{"formula": "LuAuO₂", "sg": "#194", "xc": "r2SCAN+rVV10", "formation energy from the elements [eV/atom]": -2.44}
{"formula": "MnCr₂O₆", "sg": "#162", "xc": "r2SCAN+U", "formation energy from the elements [eV/atom]": -1.87}
{"formula": "Li₂SrAs₂", "sg": "#139", "xc": "r2SCAN", "formation energy from the elements [eV/atom]": -1.00}
{"formula": "tetragonal CsAuI₃", "xc": "r2SCAN", "formation energy from the elements [eV/atom]": -0.84}
{"formula": "Li9Al", "sg": "C2/m", "xc": "PBE", "formation energy from the elements [eV/atom]": -0.04}
{"formula": "Be₂AsO₂", "sg": "#143", "xc": "r2SCAN+rVV10", "formation energy from the elements [eV/atom]": -2.23}
{"formula": "ordered KSn₀.₅Ge₀.₅F₃", "sg": "#6", "xc": "r2SCAN+rVV10", "formation energy from the elements [eV/atom]": -2.70}
{"formula": "Sr₂Mn₂OSe₂F₂", "sg": "#139", "xc": "r2SCAN", "formation energy from the elements [eV/atom]": -2.58}
{"formula": "Tl₂HfCl₂F₄", "sg": "#139", "xc": "r2SCAN+rVV10", "formation energy from the elements [eV/atom]": -2.70}
{"formula": "ScHf2NbAu2", "sg": "P4/mmm", "xc": "r2SCAN", "formation energy from the elements [eV/atom]": -0.47}
{"formula": "KNaMgTe₂", "sg": "#46", "xc": "PBE", "formation energy from the elements [eV/atom]": -0.97}
{"formula": "ThCo₂Ge₂", "sg": "#139", "xc": "PBE", "formation energy from the elements [eV/atom]": -0.61}
{"formula": "Sr₃FeO₅", "sg": "#2", "xc": "r2SCAN+U", "formation energy from the elements [eV/atom]": -2.55}
{"formula": "CeRhSi", "sg": "#62", "xc": "r2SCAN", "formation energy from the elements [eV/atom]": -1.01}
{"formula": "SrHBr", "sg": "P63/mmc", "xc": "PBE", "formation energy from the elements [eV/atom]": -1.34}
{"formula": "CrB-type YCo", "sg": "Cmcm", "xc": "PBE", "formation energy from the elements [eV/atom]": -0.20}
{"formula": "LuNiGe", "sg": "#62", "xc": "r2SCAN", "formation energy from the elements [eV/atom]": -0.83}
{"formula": "Na₃AuO₃", "sg": "#136", "xc": "r2SCAN", "formation energy from the elements [eV/atom]": -1.21}
{"formula": "V₂ZnB₂", "sg": "#187", "xc": "PBE", "formation energy from the elements [eV/atom]": -0.48}
{"formula": "RbAu4In4", "sg": "I4/m", "xc": "r2SCAN+rVV10", "formation energy from the elements [eV/atom]": -0.21}
{"formula": "TlCuSe", "sg": "#129", "xc": "r2SCAN+rVV10", "formation energy from the elements [eV/atom]": -0.29, "measured": "formation enthalpy -81.37 kJ/mol (298 K, EMF of cells with a Cu+ solid electrolyte)"}
{"formula": "WC-type NbN", "xc": "r2SCAN", "formation energy from the elements [eV/atom]": -1.33, "measured": "NbN (phase not stated): formation enthalpy -235.9 kJ/mol (298 K)"}
{"formula": "Cu₃ScS₃", "sg": "#148", "xc": "r2SCAN", "formation energy from the elements [eV/atom]": -0.94}
{"formula": "Y₃Mn₄ZnGa", "sg": "#12", "xc": "r2SCAN+rVV10", "formation energy from the elements [eV/atom]": -0.25}
{"formula": "LuTaO₄", "sg": "#141", "xc": "PBE", "formation energy from the elements [eV/atom]": -3.10}
{"formula": "YRu₂Si₂", "sg": "#139", "xc": "r2SCAN", "formation energy from the elements [eV/atom]": -0.97}
{"formula": "YO(OH)", "sg": "#11", "xc": "PBE", "formation energy from the elements [eV/atom]": -2.65}
{"formula": "Fe₂VS₄", "sg": "#7", "xc": "r2SCAN+rVV10", "formation energy from the elements [eV/atom]": -0.75}
{"formula": "MgInI₄", "sg": "#16", "xc": "r2SCAN+rVV10", "formation energy from the elements [eV/atom]": -0.83}
{"formula": "NiMo₂O₇", "sg": "#148", "xc": "PBE", "formation energy from the elements [eV/atom]": -1.74}
{"formula": "LiBaSb", "sg": "#194", "xc": "r2SCAN", "formation energy from the elements [eV/atom]": -1.15}
{"formula": "NaMnO₂", "sg": "#122", "xc": "r2SCAN", "formation energy from the elements [eV/atom]": -1.88}